Computed values

Mn<sub>2</sub>LiF<sub>7</sub> (space group C2/c)
functional: r²SCAN
largest local spin magnetic moment μ<sub>spin</sub>: 3.790 μB

CuAg<sub>2</sub>Cr<sub>9</sub>O<sub>16</sub> (space group P-4m2)
functional: r²SCAN
largest local spin magnetic moment μ<sub>spin</sub>: 3.100 μB

PdCo<sub>3</sub>Rh<sub>6</sub>Mg<sub>4</sub> (space group P6<sub>3</sub>/mmc)
functional: PBE
largest local spin magnetic moment μ<sub>spin</sub>: 1.690 μB

CoMn<sub>2</sub>PO<sub>7</sub> (space group Cm)
functional: r²SCAN
largest local spin magnetic moment μ<sub>spin</sub>: 3.740 μB

Mn<sub>2</sub>Ag<sub>6</sub>Na<sub>8</sub>O<sub>9</sub> (space group P-3)
functional: PBE+U
largest local spin magnetic moment μ<sub>spin</sub>: 4.490 μB

Cr<sub>3</sub>MgBa<sub>2</sub>O<sub>9</sub> (space group Fmm2)
functional: PBE+U
largest local spin magnetic moment μ<sub>spin</sub>: 2.310 μB

Fe<sub>3</sub>Li<sub>2</sub>TeO<sub>8</sub> (space group P6<sub>3</sub>mc), ε<sub>biax</sub> = +4.5% in the (0001) plane
functional: r²SCAN
largest local spin magnetic moment μ<sub>spin</sub>: 4.032 μB

CrAgS<sub>2</sub> (space group R3m)
functional: PBE+U
largest local spin magnetic moment μ<sub>spin</sub>: 3.129 μB
experimental value: ordered moment = 2.66 μB (for Cr, 1.5 K, neutron powder diffraction)

VMo<sub>3</sub>Te<sub>8</sub> (space group P-6m2), +3% biaxial (0001) strain at constant perpendicular cell length
functional: LDA
largest local spin magnetic moment μ<sub>spin</sub>: 0.950 μB

NiMgO<sub>2</sub> (space group R-3m)
functional: r²SCAN
largest local spin magnetic moment μ<sub>spin</sub>: 1.648 μB

KTl2CrO3 (space group Pnma)
functional: r²SCAN
largest local spin magnetic moment μ<sub>spin</sub>: 2.800 μB

MnTe (space group Fm-3m), ε<sub>biax</sub> = +1% in the (111) plane
functional: HSE06
remark: not the ground state
largest local spin magnetic moment μ<sub>spin</sub>: 4.547 μB
experimental value: unstrained MnTe (hexagonal NiAs type, P63/mmc): ordered moment = 4.8 μB (for Mn, neutron diffraction)

MnMgF<sub>4</sub> (space group Cmmm), uniaxial strain ∥ [010]: +1%
functional: PBE
largest local spin magnetic moment μ<sub>spin</sub>: 4.480 μB
strain energy: 0.277 meV atom⁻¹
stress along the uniaxial loading direction (positive for tension): 1.348 GPa

ZnCoO<sub>3</sub> (space group R-3), uniaxial strain ∥ [0001]: +1%
functional: PW91
largest local spin magnetic moment μ<sub>spin</sub>: 0.659 μB

VTiO<sub>4</sub> (space group I-4m2), relaxed from the Pmn2_1 phase
functional: PBEsol
largest local spin magnetic moment μ<sub>spin</sub>: 0.730 μB
energy relative to the Pmc21 phase: -12.04 meV atom⁻¹

AlCr<sub>2</sub>VO<sub>6</sub> (space group R3), ε<sub>biax</sub> = +2% in the (0001) plane
functional: HSEsol
remark: not the ground state
largest local spin magnetic moment μ<sub>spin</sub>: 2.528 μB

CaMnBO4 (space group Ccc2)
functional: PBE+U
largest local spin magnetic moment μ<sub>spin</sub>: 3.880 μB

Tl2VI6O18 (space group P-1)
functional: PBE+U
largest local spin magnetic moment μ<sub>spin</sub>: 1.020 μB

Mn<sub>3</sub>Cs<sub>2</sub>N<sub>2</sub>Se (space group P6/mmm)
functional: PBE
remark: not the ground state; doubtful
largest local spin magnetic moment μ<sub>spin</sub>: 3.348 μB

NiCdAgF<sub>6</sub> (space group P-31c)
functional: PBE+U
largest local spin magnetic moment μ<sub>spin</sub>: 1.840 μB

CrAgSe<sub>2</sub> (space group R3m), ε<sub>biax</sub> = -3% in the (11-20) plane
functional: PBE
largest local spin magnetic moment μ<sub>spin</sub>: 2.784 μB
strain energy: 15.64 meV atom⁻¹
mean in-plane stress σ<sub>∥</sub> (positive = tensile): -3.848 GPa
experimental value: unstrained CrAgSe2 (R3m): ordered moment = 2.7 μB (for Cr, neutron diffraction)

Mn<sub>3</sub>CoLi<sub>2</sub>O<sub>8</sub> (space group R3m), ε<sub>biax</sub> = +1% in the (0001) plane
functional: rSCAN
largest local spin magnetic moment μ<sub>spin</sub>: 2.655 μB

Ti<sub>3</sub>WO<sub>8</sub> (space group C2/m)
functional: HSE06
largest local spin magnetic moment μ<sub>spin</sub>: 1.038 μB

Fe<sub>2</sub>BiScO<sub>6</sub> (space group R3)
functional: PBEsol
largest local spin magnetic moment μ<sub>spin</sub>: 3.901 μB

Pb<sub>7</sub>IrFe<sub>4</sub> (space group Cm)
functional: PBE
largest local spin magnetic moment μ<sub>spin</sub>: 2.530 μB

Co<sub>3</sub>Ba<sub>4</sub>F<sub>14</sub> (space group P-62m)
functional: r²SCAN
largest local spin magnetic moment μ<sub>spin</sub>: 2.730 μB

CoCr<sub>2</sub>B (space group I-4)
functional: PBE
largest local spin magnetic moment μ<sub>spin</sub>: 0.000 μB

AlRuLa<sub>2</sub>O<sub>6</sub> (space group P4/mmm)
functional: r2SCAN+rVV10
remark: doubtful
largest local spin magnetic moment μ<sub>spin</sub>: 0.753 μB

Fe<sub>3</sub>GaO<sub>6</sub> (space group R3)
functional: revPBE
largest local spin magnetic moment μ<sub>spin</sub>: 3.678 μB

Mn<sub>5</sub>Sr<sub>5</sub>O<sub>14</sub> (space group P-3m1)
functional: r²SCAN
largest local spin magnetic moment μ<sub>spin</sub>: 3.310 μB

SnFeF<sub>4</sub> (space group Cmmm)
functional: PBEsol
largest local spin magnetic moment μ<sub>spin</sub>: 3.558 μB

Cr<sub>2</sub>I<sub>2</sub>ClBr<sub>3</sub>, 2D form, under an in-plane biaxial strain of +0.5%
functional: HSE06
largest local spin magnetic moment μ<sub>spin</sub>: 3.104 μB